Simulation summary

ordered Ga$_{0.5}$Al$_{0.5}$P$_{0.5}$As$_{0.5}$ (Pmm2); DFT (PBEsol); volume 21.5 Å³/atom
SnCl$_4$ (P2/c), +1.6% biaxial strain in the (001) plane; r2SCAN+D3(BJ); volume 27.2 Å³/atom
SrAl$_2$ZrO$_6$ (Imm2), at 1.5 GPa; CHGNet 0.3.0 (machine-learned potential); volume 10.6 Å³/atom
LaBiAl$_2$O$_6$ (R32); r2SCAN meta-GGA; volume 10.8 Å³/atom
GeGaSbSe$_4$ (I$\bar{4}$m2); DFT (PBEsol); volume 23.3 Å³/atom
Fe$_6$GaSn (P$\bar{6}$m2); PET-OMat-S (machine-learned potential); volume 13.1 Å³/atom
vacancy-ordered double perovskite Rb$_2$ZrCl$_6$ (Fm$\bar{3}$m); DFT (PBE); volume 31.8 Å³/atom; vs observed: volume = 29.29 Å³/atom (diffraction)
ordered In$_{0.5}$Ga$_{0.5}$P (Pmmn); PET-OMat-S (machine-learned potential); volume 22.8 Å³/atom
Na2Si2O5 (P4/mmm), +0.5% biaxial strain in the (100) plane; DFT (PBEsol); volume 9.6 Å³/atom; vs observed: unstrained Na2Si2O5 (P21/c): volume = 13.64 Å³/atom (diffraction)
K$_3$BiCl$_6$ (Fm$\bar{3}$m); PET-OMat-S+D3(BJ) (machine-learned potential); volume 35.0 Å³/atom
YHg (Pm-3m), -1% biaxial strain in the (001) plane; PET-OMat-S (machine-learned potential); volume 25.6 Å³/atom; vs observed: unstrained YHg (Pm-3m): volume = 24.96 Å³/atom (diffraction)
bct Si (I4/mmm); PW91; volume 21.6 Å³/atom; vs observed: Si (Fd-3m): volume = 20.02 Å³/atom (298 K, diffraction)
ordered In$_{0.5}$Ga$_{0.5}$N (R$\bar{3}$m); DFT (PBEsol); volume 11.0 Å³/atom
8H-SiC (P63mc), -3% uniaxial strain along [0001]; GFN1-xTB (tight binding); volume 11.1 Å³/atom; vs observed: unstrained SiC (8-layer polytype, P63mc): volume = 10.34 Å³/atom (diffraction)
Au$_3$Cu$_4$ (Imm2), -1% biaxial strain in the (001) plane; DFT (PBEsol); volume 13.8 Å³/atom
T2-MgAl$_2$C$_2$; DFT (PBE); volume 11.6 Å³/atom; vs observed: volume = 11.49 Å³/atom (298 K, diffraction)
Ca$_3$Ga$_2$O$_5$Cl$_2$ (I4/mmm); PBE+D3(BJ); volume 14.1 Å³/atom
ordered YTa$_{0.5}$Nb$_{0.5}$O$_4$ (C2), +1.5% biaxial strain in the (010) plane; DFT (PBE); volume 12.7 Å³/atom
PbFCl-type BaFI; PET-OMat-S+D3(BJ) (machine-learned potential); volume 28.9 Å³/atom; vs observed: volume = 28.74 Å³/atom (diffraction)
B2 PtTi (Pm$\bar{3}$m); DFT (PBEsol); volume 15.5 Å³/atom; vs observed: volume = 16.26 Å³/atom (diffraction)
Ba2SrTi3O9 (Amm2); rigid-ion Morse (force field) (remark: doubtful); volume 12.6 Å³/atom
ordered W$_{0.5}$Mo$_{0.5}$S$_2$ (P$\bar{6}$m2), -1% biaxial strain in the (0001) plane; PET-OMat-S+D3(BJ) (machine-learned potential); volume 17.3 Å³/atom
FePdNiPt (P4/mmm); DFT (PBEsol); volume 13.1 Å³/atom
BeGa$_2$O$_4$ (P2$_1$/m), +2.4% biaxial strain in the (001) plane; PET-OMat-S+D3(BJ) (machine-learned potential); volume 11.7 Å³/atom